Calculated properties

LDA run on wurtzite ZnTe in P63mc, at 1.5 GPa finished: atomic volume = 26.0 Å^3/atom [measured: ZnTe (P63mc) at ambient pressure: volume 27.59 Å³/atom (diffraction)]
LDA run on marcasite-type iron diselenide in Pnnm, no. 58 finished: atomic volume = 15.5 Å^3/atom [measured: volume 16.48 Å³/atom (50 K, diffraction)]
PW91 run on α-GeTe in R3m finished: atomic volume = 27.9 Å^3/atom [measured: GeTe (Fm-3m): volume 26.81 Å³/atom (diffraction)]
PET-OMAD-S (machine-learned potential) run on chalcopyrite copper gallium selenide finished: atomic volume = 21.5 Å^3/atom [measured: volume 21.76 Å³/atom (293 K, diffraction)]
PET-OMAD-S (machine-learned potential) run on InGa3As4 in P-4m2 finished: atomic volume = 24.0 Å^3/atom
PBEsol run on zinc-blende ZnS in F4̄3m, no. 216, -1.6% axial strain in the [111] direction finished: atomic volume = 19.0 Å^3/atom [measured: unstrained ZnS (F-43m): volume 19.84 Å³/atom (diffraction)]
PET-OMAD-S (machine-learned potential) run on BaSn in Cmcm finished: atomic volume = 38.2 Å^3/atom [measured: volume 38.53 Å³/atom (diffraction)]
PBEsol run on tantalum metal in Im3̄m, no. 229 finished: atomic volume = 17.7 Å^3/atom [measured: volume 18.06 Å³/atom (diffraction)]
Stillinger-Weber (force field) run on ordered CdS₀.₅Se₀.₅ in P4̄m2, no. 115, -1% axial strain in the [001] direction finished: atomic volume = 26.1 Å^3/atom
PBEsol run on CsHgBr₃ in Pm3̄m, no. 221 finished: atomic volume = 34.0 Å^3/atom [measured: volume 38.42 Å³/atom (diffraction)]
PBEsol run on cubic boron nitride finished: atomic volume = 5.9 Å^3/atom [measured: volume 5.91 Å³/atom (diffraction)]
r2SCAN run on YScInN₃ in I4mm, no. 107 finished: atomic volume = 13.0 Å^3/atom
GFN1-xTB (tight binding) run on zinc-blende gallium(III) phosphide in F4̄3m, no. 216, under 8 GPa finished: atomic volume = 20.5 Å^3/atom [measured: GaP (F-43m) at ambient pressure: volume 20.24 Å³/atom (diffraction)]
AM05 run on VNbC₂ in P6̄m2, no. 187 finished: atomic volume = 11.7 Å^3/atom
PBEsol run on Cu3Au-type Sc₃In finished: atomic volume = 22.2 Å^3/atom [measured: Sc3In (P63/mmc): volume 23.13 Å³/atom (diffraction)]
SevenNet-0 (machine-learned potential) run on Hf₂CO in P3̄m1, no. 164 finished: atomic volume = 12.3 Å^3/atom
PBEsol run on metallic lithium in Im3̄m, no. 229 finished: atomic volume = 20.2 Å^3/atom [measured: volume 21.61 Å³/atom (293 K, diffraction)]
PET-MAD-S 1.6+D3(BJ) (machine-learned potential) run on rock-salt calcia, -1.6% axial strain in the [111] direction finished: atomic volume = 13.5 Å^3/atom [measured: unstrained CaO (Fm-3m): volume 13.92 Å³/atom (300 K, diffraction)]
LDA run on AlBNAs in R3m, no. 160 finished: atomic volume = 12.2 Å^3/atom
vdW-DF-cx run on CaRh₂P₂ in I4/mmm, no. 139 finished: atomic volume = 15.7 Å^3/atom
PBEsol run on ordered Hg₀.₅Mg₀.₅Se in R3m, no. 160 finished: atomic volume = 27.5 Å^3/atom
PET-OMAD-S (machine-learned potential) run on face-centered cubic titanium finished: atomic volume = 16.7 Å^3/atom [measured: Ti (P63/mmc): volume 17.64 Å³/atom (diffraction)]
PET-MAD-S 1.6 (machine-learned potential) run on ordered Sc₀.₅Ga₀.₂₅Al₀.₂₅N in R3m, no. 160 finished: atomic volume = 10.0 Å^3/atom
PBE run on nickel nitride in P6₃22, no. 182 finished: atomic volume = 9.9 Å^3/atom
PBE run on Cu in Fm-3m, +1.5% biaxial strain in the (001) plane finished: atomic volume = 12.1 Å^3/atom [measured: unstrained Cu (Fm-3m): volume 11.81 Å³/atom (diffraction)]
PBEsol run on Pt₂Al₃ in P3̄m1, no. 164 finished: atomic volume = 15.9 Å^3/atom
PET-OMat-S (machine-learned potential) run on hexagonal lanthanum(III) chloride, -3% isotropic strain within the (0001) plane finished: atomic volume = 26.4 Å^3/atom
SevenNet-0 (machine-learned potential) run on B2 RuAl in Pm-3m, +0.8% biaxial strain in the (001) plane finished: atomic volume = 13.7 Å^3/atom [measured: unstrained RuAl (Pm-3m): volume 13.39 Å³/atom (diffraction)]
PET-OMAD-S (machine-learned potential) run on wurtzite zinc(II) oxide, under 12 GPa finished: atomic volume = 11.0 Å^3/atom [measured: ZnO (P63mc) at ambient pressure: volume 11.90 Å³/atom (293 K, diffraction)]
LDA run on niccolite (nickel arsenide) finished: atomic volume = 13.5 Å^3/atom [measured: volume 14.07 Å³/atom (diffraction)]
r2SCAN run on delta-niobium mononitride finished: atomic volume = 10.7 Å^3/atom [measured: volume 10.52 Å³/atom (diffraction)]
PBE run on rock-salt lithium chloride, under 2 GPa finished: atomic volume = 16.2 Å^3/atom [measured: LiCl (Fm-3m) at ambient pressure: volume 17.00 Å³/atom (diffraction)]